Cd3HgSTe3 (P3m1), -1.5% uniaxial strain along [11-20], other dimensions held by Stillinger-Weber (force field) => ΔE vs. the undeformed cell 1.695 meV/atom, uniaxial stress σ (positive in tension) -1.117 GPa
BaZn2GaGe (I-4m2), on the lattice of BaAu2GaGe by r²SCAN => ρλ along the c-axis 21.79 10⁻¹⁶ Ω m²
GaSb by AFQMC => cohesive energy E_c 3.107 eV/atom; vs measured: cohesive energy 134 kcal/mol (ZnS type, atomization enthalpy at 298 K, thermochemical cycle)
Mn4Co3Ni (P4/mmm) by PBEsol => bulk modulus 205 GPa
BeCd2Se3 (P3m1, No. 156) by PET-OMat-S+D3(BJ) (machine-learned potential) => C44 16.50 GPa, Poisson's ratio (Voigt–Reuss–Hill average) 0.351, speed of sound (longitudinal, polycrystalline) 3.842 km s⁻¹, polycrystalline transverse sound velocity 1.841 km s⁻¹, Debye temperature from elastic constants 212.4 K
Ti3S3SeTe2 (P31m, No. 157) by rVV10 => bulk modulus 34 GPa
Zn2Ga2Sn2Sb5As (C2) by r²SCAN => average DOS within approximately ±0.4 eV of the Fermi level 0.081 states/eV per atom
tetragonal PtS, uniaxially strained by -1.5% along [100], zero transverse strain by PBEsol0+SOC => lowest Γ-point phonon frequency excluding acoustic modes (imaginary reported as negative) 115.9 cm⁻¹
MgTe (P3m1) by mBEEF => computed E_g 3.47 eV; vs measured: MgTe (F-43m): band gap 3.6 eV
TiCoPtAl (F222, No. 22) by PBEsol => average volume per atom 13.4 A^3/atom
zircon-type LuVO4, uniaxial [110] strain of -1% by DD-RSH-CAM+SOC => computed E_g 6.07 eV; vs measured: unstrained LuVO4 (I41/amd): band gap 3.76 eV (optical absorption)
CdIr2Ge2 (I4/mmm, No. 139) by HSE06 => average DOS within approximately ±0.2 eV of the Fermi level 0.240 states/eV per atom, C11 207.6 GPa, C12 153.7 GPa, C13 111.4 GPa, C33 244.7 GPa, C44 -1.08 GPa
Ba2SeF2 (I4/mmm, No. 139) by LDA (remark: doubtful) => directionally averaged hole effective mass (harmonic mean) 1.001 m0
YAu2Tl (Fm-3m) by mBEEF => computed E_g 0.00 eV
FeIrSi2 (P4/mmm) by BLYP => computed E_g 0.00 eV
WO3 (P-421m, No. 113), -2.25% biaxial strain in (100), no Poisson relaxation by r²SCAN+rVV10 => direction-averaged in-plane stress σ_ip (positive for tension) 1.937 GPa
Cd4HgS3Se2 (Imm2, No. 44) by Stillinger-Weber (force field) => Hill-averaged shear modulus G_H 33.50 GPa, Young's modulus (Voigt–Reuss–Hill average) 84.56 GPa, Poisson's ratio (Voigt–Reuss–Hill average) 0.262, speed of sound (longitudinal, polycrystalline) 4.241 km s⁻¹, polycrystalline transverse sound velocity 2.408 km s⁻¹, Debye temperature from elastic constants 269.1 K
Fe3PdC (Pm-3m, No. 221) by HISS => average DOS within approximately ±0.2 eV of the Fermi level 0.318 states/eV per atom, spin polarization near the Fermi level -73.71 %, highest spin magnetic moment among all atomic sites 3.359 Bohr magnetons
Sn4SiGe3 (P3m1, No. 156) by MS-B86bl (remark: doubtful: it includes the strain energy of another functional's geometry) => ΔH_f 0.08 eV/atom
Al2Ga3P3Se3 (Pm) by LDA (remark: doubtful) => conduction-band effective mass 0.23 m0
CaLaPd2As2 (P-3m1, No. 164) by LDA => ΔH_f -1.14 eV/atom
ferroelectric LiTaO3 (R3c), +1.5% uniaxial strain along [0001] by PET-OMat-S (machine-learned potential) (remark: without LO-TO splitting) => maximum zone-center phonon frequency (no LO-TO splitting) 881 cm⁻¹
PtAu5 (Cmmm, No. 65) by r²SCAN (remark: without LO-TO splitting) => maximum zone-center phonon frequency (no LO-TO splitting) 150 cm⁻¹
Ba2SnO4 (Fddd, No. 70) by r²SCAN+rVV10 => average volume per atom 19.9 A^3/atom; vs measured: Ba2SnO4 (I4/mmm): volume 16.17 Å³/atom (diffraction)